ordered Ge0.75Si0.25 (P21/m, #11), -2% biaxial strain in the (001) plane by DFT (LDA) -> energy relative to the unstrained cell 10.41 meV/atom, mean in-plane stress, positive in tension -4.031 GPa
ordered Mg0.25Zn0.75O (Pmc21, #26), +4.5% shear strain between [010] and [001] by DFT-PBEsol -> calculated band gap 1.20 eV; vs expt.: Mg0.25Zn0.75O (alloy, P63mc): band gap 3.83 eV (film, optical absorption)
L10 PtNi (P4/mmm) by SCAN -> magnetic moment 0.67 μB per atom; vs expt.: PtNi (disordered, Fm-3m): saturation moment per atom 0.25 μB (disordered, vibrating sample magnetometer)
CoPt5Si3 (I-4m2, #119) by DFT-PBEsol -> density of states within about 0.2 eV of the Fermi level 0.221 states/eV per atom, shear modulus (Hill average) 84.72 GPa, Young's modulus (Hill average) 226.5 GPa, elastic constant C11 341.1 GPa, elastic constant C12 208.7 GPa, elastic constant C13 147.6 GPa